Simulation summary

compound, space group, system, functional, remark, result, measured
calcium hexaboride, Pm-3m, "Sr_{Ca} defect, 1 in 4", hybrid DFT (HSE06), -, computed widest gap in the density of states around EF 0.366 eV; computed HOMO-LUMO gap 0.366 eV, undoped CaB6 (Pm-3m): band gap 1.0 eV
Cd3Se2Te, Cmc21, "(110) surface, 4.3 Å film", DFT (r2SCAN), -, ionization energy 6.04 eV, -
B1 magnesium oxide, -, "(001) surface, 10.6 Å film", hybrid DFT (HSE06), -, computed E_gap 4.94 eV, bulk MgO (Fm-3m): band gap 7.7 eV (approximate)
MgCdZn4O6, Cm, "neutral Zn vacancy (site 1 of 4), 36-atom cell", DFT-PBE, -, average nearest-neighbor outward relaxation at the defect site 0.328 angstrom; largest host-atom relaxation distance 0.401 angstrom, -
Sc2O3, C2/m, "(100) surface, 22.5 Å film", DFT (r2SCAN), -, average nearest-neighbor distance 2.037 angstrom; extent of the slab's atomic coordinates along the surface normal 21.22 angstrom; shortest nearest-neighbor distance 1.990 angstrom, -
lutetia, P-3m1, "(0001) surface, 11.3 Å film", DFT-PBEsol, -, average nearest-neighbor distance 2.197 angstrom; extent of the slab's atomic coordinates along the surface normal 9.754 angstrom; shortest nearest-neighbor distance 2.121 angstrom, -
La3Mg, -, "(111) thin film, about 12 Å thick, with Ag for the outermost La", DFT-PBEsol, doubtful, mean density of states in a window of roughly ±0.2 eV centred on EF 0.656 states/eV per atom, -
La4N2Se3, Pnnm, "(100) surface, 10.8 Å film", DFT-PBE, -, ionization energy 4.31 eV, -
rhombohedral LaAlO3, R-3c, "(11-20) surface, 5.4 Å film", PBE0, -, computed E_gap 5.88 eV, "bulk LaAlO3 (perovskite, R-3c): band gap 5.6 eV"
ordered Hf0.75Ti0.25C, Pmmm, "W_{Ti} defect, 1 in 4", SCAN, -, mean density of states in a window of roughly ±0.4 eV centred on EF 0.176 states/eV per atom, -
Sn2GeSiO8, C2, -, MACE-MPA-0 (machine-learned potential), -, GH 18.40 GPa; VRH Young's modulus 40.69 GPa; max. Γ phonon freq. (computed cell) 943.1 1/cm; νH 0.105; polycrystalline longitudinal sound velocity 3.430 km/s; transverse elastic wave velocity in the polycrystal 2.278 km/s, -
hafnium oxysulfide, P213, "V_{Hf}^{0} defect, 24-atom cell", revPBE, -, computed widest gap in the density of states around EF 3.080 eV; computed HOMO-LUMO gap 0.000 eV, -
ScRuP, P-62m, "Sc_{Ru}^{0} defect, 27-atom cell, from the pure elements", DFT-PBE, doubtful: it includes the strain energy of another functional's geometry, formation energy E_f 0.86 eV, -
NbW2CN2, P-6m2, "As_{N} defect, 1 in 8", DFT-PBEsol, -, mean density of states in a window of roughly ±0.4 eV centred on EF 0.276 states/eV per atom, -
3R-WS2, R3m, "sheet, 2 layers", SevenNet-0+D3(BJ) (machine-learned potential), -, energy of cleavage 0.53 J m-2, -
Mg4ZnCdO6, Pm, -, DFT (r2SCAN), -, computed widest gap in the density of states around EF 3.193 eV; computed HOMO-LUMO gap 3.193 eV, -
HfCoNiSi2, I-4m2, -, RPBE, -, magnetic moment 0.16 μ_B/atom, -
tantala, Cmmm, "(010) surface, 13.0 Å film", DFT-PBEsol, -, computed E_gap 0.93 eV, bulk Ta2O5 (phase not stated): band gap 4.2 eV (300 K)
ordered TaW0.5Mo0.5, Immm, "(010) surface, 6.9 Å film", DFT-PBEsol, -, γ_surf 3.00 J m-2, -
thorium oxyselenide, P4/nmm, "(100) surface, 8.0 Å film", hybrid DFT (HSE06), -, computed minimum direct band gap 2.661 eV, "bulk ThOSe (P4/nmm): band gap 1.65 eV (single crystal, single-crystal optical absorption)"
InAlS3, R32, -, DFT (LDA), -, ΔEf -0.95 eV/atom, -
AlBN2, P3m1, "(11-20) surface, 8.6 Å film", DFT-PBEsol, -, ionization energy 5.16 eV, -
L12 MnZn3, -, -, DFT-PBE, not the ground state, magnetic moment 0.65 μ_B/atom, -
Ti5Ga4, P63/mcm, "V_{Ga}^{0} defect (8-fold site), 36-atom cell", DFT (r2SCAN), -, average nearest-neighbor outward relaxation at the defect site -0.076 angstrom; largest host-atom relaxation distance 0.089 angstrom, -
InGaNAs, R3m, "(11-20) surface, 5.6 Å film", PET-MAD-S 1.6 (machine-learned potential), -, γ_surf 0.21 J m-2, -
Nb2WCN2, P3m1, "N_{C}^{0} defect, 24-atom cell", DFT-PBEsol, -, mean density of states in a window of roughly ±0.4 eV centred on EF 0.131 states/eV per atom, -
silver(I) oxide, -, "(111) thin film, about 8 Å thick, with S for the outermost O", HSE06@PBE, -, computed minimum direct band gap 2.133 eV, -
alpha-quartz germania, -, -, DFT-PBE, -, computed minimum direct band gap 3.515 eV, "band gap 6.6 eV (hexagonal, quartz type)"
Hf2ZrS6, C2/m, "nanosheet, 1 layer", PBE+D3(BJ), -, ionization energy 6.37 eV, -
ordered MgScAl0.5Ga0.5O4, Pm, -, DFT (LDA), doubtful, hole effective mass (harmonic mean over directions) 2.117 m₀, -
Ga3Al2As4Sb, Cm, "Pb substituting for Ga (site 3 of 3), 1 in 9", PET-OMAD-S (machine-learned potential), -, substitution energy E_sub 1.38 eV, -
RuNi2AgAl4, P4/mmm, -, DFT (LDA), -, a-axis length 4.147 angstrom; c 5.949 angstrom, -